When the (100) surface of Cs2Se3 (Cmc21) (4.1 Å film) is calculated with PBE, the ionization energy is 4.5 eV.

We ran PBEsol on AuGe$_4$K$_3$(100) (Pmmn, no. 59) (t$_{film}$ = 13.1 Å) and found that its ionization energy is 3.1 eV.

When CaGeLi$_2$O$_4$(100) (I-42m, no. 121) (t$_{film}$ = 7.7 Å) is calculated with PBEsol, the ionization energy is 7.1 eV.

We ran LDA on a 2D slab of SSb$_2$Te$_2$ (R3m, no. 160) (1-layer) (remark: doubtful) and found that its ionization energy is 5.1 eV.

In experiments on SeZn (F-43m), the ionisation energy is 6.82 eV (vacuum-cleaved surface). We ran PBE on wurtzite SeZn(10-10) (P6$_3$mc, no. 186) (t$_{film}$ = 10.5 Å) and found that its ionization energy is 5.7 eV.

Measurements on GeS0.5Se0.5 (alloy, Pnma) find an ionisation energy of 5.6 eV (XPS). We ran HSE06@PBE on a 2D slab of ordered GeS$_{0.5}$Se$_{0.5}$ (Pmc2$_1$, no. 26) (3L) (remark: doubtful) and found that its ionization energy is 4.7 eV.

In the lab, the (10-10) surface of OZn (P63mc) shows an ionisation energy of 7.82 eV ((10-10) face). When wurtzite OZn(10-10) (P6$_3$mc, no. 186) (t$_{film}$ = 5.7 Å) is calculated with PBE, the ionization energy is 5.8 eV.

Experiment gives ZnS (phase not stated) an ionisation energy of 7.5 eV (photothreshold). We ran PBE0@PBE on the (10-10) surface of wurtzite ZnS (P63mc) (9.8 Å film) and found that its ionization energy is 7.2 eV.

When ordered Si$_{0.5}$Ge$_{0.5}$(11-20) (P3m1, no. 156) (H-terminated 6.0 Å slab) is calculated with RPBE, the ionization energy is 4.7 eV.

When a slab model of the (110) surface of InN$_3$ScY (thickness of about 10 Å, with substitution of the outermost Y by Al) is calculated with PBE, the ionization energy is 4.4 eV.

We ran PBE+D3 on CMgSSn(11-20) (R3m, no. 160) (t$_{film}$ = 3.8 Å) and found that its ionization energy is 5.2 eV.

We ran HSE03 on C$_2$HfSi(11-20) (P3m1, no. 156) (t$_{film}$ = 6.7 Å) and found that its ionization energy is 4.1 eV.

When ordered Sn$_{0.5}$Si$_{0.5}$C(11-20) (P6$_3$mc, no. 186) (t$_{film}$ = 6.7 Å) is calculated with RPBE, the ionization energy is 4.7 eV.

When ordered Sc$_{0.5}$Al$_{0.5}$N(10-10) (R-3m, no. 166) (t$_{film}$ = 4.4 Å) is calculated with PBE, the ionization energy is 3.5 eV.

We ran r²SCAN+rVV10 on the (11-20) surface of GeSi5 (P3m1) (5.9 Å film, hydrogen-capped) and found that its ionization energy is 4.9 eV.

We ran RPBE on Al$_2$AsGa$_2$P$_3$(010) (Cm, no. 8) (t$_{film}$ = 9.8 Å) and found that its ionization energy is 5.5 eV.